According to CHGNet 0.3.0 (machine-learned potential), Li3Fe3TeO8 (R-3m, no. 166) (uniaxially strained by +0.8% along [0001]) has an E_strain of 0.130 meV atom⁻¹ and an applied uniaxial stress (σ > 0 for tension) of 0.496 GPa.
According to DFT (LDA), rock-salt ScSb has an atomic volume of 24 Å³/atom. Experiment gives it a volume of 25.05 Å³/atom (diffraction).